1. monoclinic Na2CO3, (001) plane strained biaxially by -1.5%: DFT-PBE (remark: without LO-TO splitting) top optical phonon 1416 cm⁻¹ [measured: Na2CO3 (C2/m): highest zone-centre phonon 1425 cm⁻¹ (film, 80 K, infrared absorption)]
2. TiSi2O6 [C222, No. 21]: DFT-PBEsol hole mass (harmonic mean over directions) 2.126 m_e
3. Zr2Ti2Hf3Si5 [C2], at 6 GPa: DFT-r2SCAN volume 16.9 Å³ per atom
4. ZrSiC2 [P6_3mc, No. 186], (0001) plane strained biaxially by -1%: GW (G₀W₀@PBE) calculated smallest direct gap 1.131 eV
5. ordered Hf0.25Zr0.75O2 [Pmm2, No. 25], -0.8% [010] uniaxial strain: RPBE mean electron mass 0.83 electron masses